Computed values

Task: estimate the PBEsol result for Fe5 Ni1 Pt4 (space group Pmmm, No. 47) (remark: without LO-TO splitting).
Answer: ω_max(Γ) 259 cm⁻¹

Task: estimate the PET-OMat-S (machine-learned potential) result for Ru1 Si2 Ta2 (space group P4/mbm, No. 127) (remark: without LO-TO splitting).
Answer: ω_max(Γ) 460 cm⁻¹

Q: What does SevenNet-l3i5 (machine-learned potential) give for Bi1 Ca3 O6 (space group R-3, No. 148) (remark: without LO-TO splitting)?
A: The ω_max(Γ) is 549 cm⁻¹.

Q: What does PBEsol give for AgInSiSe4 (space group I-4) (remark: without LO-TO splitting)?
A: The ω_max(Γ) is 407 cm⁻¹.

Task: estimate the HSE06 result for Ba4 Fe1 (space group Pm-3m, No. 221) (remark: without LO-TO splitting).
Answer: ω_max(Γ) 116 cm⁻¹

Q: What does PBEsol give for C1 Sc2 Si1 Y1 (space group P4/mmm, No. 123) (remark: without LO-TO splitting)?
A: The ω_max(Γ) is 532 cm⁻¹.

Task: estimate the LDA result for B2 CuZr (remark: without LO-TO splitting).
Answer: ω_max(Γ) 162 cm⁻¹

Task: estimate the PBEsol result for Bi1 Cs1 Ge1 I6 (space group P312, No. 149) (remark: without LO-TO splitting).
Answer: ω_max(Γ) 151 cm⁻¹

Q: What does PET-OMAD-S (machine-learned potential) give for Be1 Hg2 Mg2 S8 Zn3 (space group Pm, No. 6) (remark: without LO-TO splitting)?
A: The ω_max(Γ) is 554 cm⁻¹.

Q: What does MACE-MPA-0 (machine-learned potential) give for Au3 Mn1 (space group I4/mmm, No. 139) (remark: not the ground state; without LO-TO splitting)?
A: The ω_max(Γ) is 150 cm⁻¹.

Task: estimate the PBEsol result for Au1 K1 Se1 (space group P4/nmm, No. 129) (remark: without LO-TO splitting).
Answer: ω_max(Γ) 148 cm⁻¹

Task: estimate the PET-OMat-S (machine-learned potential) result for Ag2 Ge1 Mn1 Se4 (space group I-42m, No. 121) (remark: without LO-TO splitting).
Answer: ω_max(Γ) 243 cm⁻¹

Task: estimate the PET-OMAD-S (machine-learned potential) result for Mo1 Nb1 (space group C2/m, No. 12) (remark: without LO-TO splitting).
Answer: ω_max(Γ) 241 cm⁻¹

Task: estimate the HSE06 result for Eu2 Ge1 Sn1 Zn2 (space group P-6m2, No. 187) (remark: doubtful: it relaxed to a cell whose proportions differ from the given one's by over 8%; without LO-TO splitting).
Answer: ω_max(Γ) 215 cm⁻¹

Q: What does r²SCAN give for Al3 Ga2 Mg3 Pd1 (space group P-62m, No. 189) (remark: without LO-TO splitting)?
A: The ω_max(Γ) is 305 cm⁻¹.

Q: What does r²SCAN give for Hg4ZnSeTe4 (space group Cm) (remark: without LO-TO splitting)?
A: The ω_max(Γ) is 198 cm⁻¹.

Task: estimate the PET-OMat-S (machine-learned potential) result for Ca1 Fe1 Ge2 Ru1 (space group I-4m2, No. 119) (remark: without LO-TO splitting).
Answer: ω_max(Γ) 275 cm⁻¹

Task: estimate the MACE-MPA-0 (machine-learned potential) result for Ag2 Co4 Mo1 Ti1 (space group P-4m2, No. 115) (remark: without LO-TO splitting).
Answer: ω_max(Γ) 251 cm⁻¹

Task: estimate the PET-MAD-S 1.6 (machine-learned potential) result for Ir1 Mo1 O5 (space group Pmma, No. 51) (remark: without LO-TO splitting).
Answer: ω_max(Γ) 826 cm⁻¹

Task: estimate the PBEsol result for Y3As2 (space group R-3m) (remark: without LO-TO splitting).
Answer: ω_max(Γ) 212 cm⁻¹

Q: What does PBEsol give for Cr4 Mo1 Ta1 Ti2 (space group Pmmm, No. 47) (remark: without LO-TO splitting)?
A: The ω_max(Γ) is 316 cm⁻¹.

Task: estimate the HSE12s result for Fe1 In1 Ru1 V1 (space group F-43m, No. 216) (remark: without LO-TO splitting).
Answer: ω_max(Γ) 264 cm⁻¹

Task: estimate the MACE-MPA-0 (machine-learned potential) result for Ag1 Cu5 (space group P2/m, No. 10) (remark: without LO-TO splitting).
Answer: ω_max(Γ) 234 cm⁻¹

Q: What does LDA give for wurtzite LiBr (space group P63mc) (at 4.5 GPa) (remark: without LO-TO splitting)?
A: The ω_max(Γ) is 422 cm⁻¹.
When LiBr (Fm-3m) is measured, the highest zone-centre phonon is 170 cm⁻¹ (film, far-infrared transmission).

Q: What does SevenNet-0 (machine-learned potential) give for B2 Fe2 Pd1 (space group P4/mbm, No. 127) (remark: doubtful: it relaxed to a cell whose proportions differ from the given one's by over 8%; without LO-TO splitting)?
A: The ω_max(Γ) is 686 cm⁻¹.

Q: What does HSE06 give for N1 Nb1 Ti1 (space group P4/nmm, No. 129) (remark: without LO-TO splitting)?
A: The ω_max(Γ) is 636 cm⁻¹.

Task: estimate the MACE-MPA-0 (machine-learned potential) result for Pb6 Se8 Si1 (space group F-43m, No. 216) (remark: without LO-TO splitting).
Answer: ω_max(Γ) 384 cm⁻¹

Q: What does PBEsol give for SrCd2As2 (space group P-3m1) (-0.8% uniaxial strain along [0001]) (remark: without LO-TO splitting)?
A: The ω_max(Γ) is 170 cm⁻¹.

Task: estimate the r²SCAN+D3(BJ) result for C8H4As2 (space group P21/c) (at 4 GPa) (remark: without LO-TO splitting).
Answer: ω_max(Γ) 3199 cm⁻¹

Task: estimate the HSE06 result for Ni7 Ta1 (space group P-6m2, No. 187) (remark: without LO-TO splitting).
Answer: ω_max(Γ) 291 cm⁻¹

Task: estimate the SevenNet-0+D3(BJ) (machine-learned potential) result for GaAl2Se3 (space group C2/m) (remark: without LO-TO splitting).
Answer: ω_max(Γ) 392 cm⁻¹

Q: What does SevenNet-0 (machine-learned potential) give for Hg2 Se3 Te2 Zn3 (space group R3m, No. 160) (remark: without LO-TO splitting)?
A: The ω_max(Γ) is 191 cm⁻¹.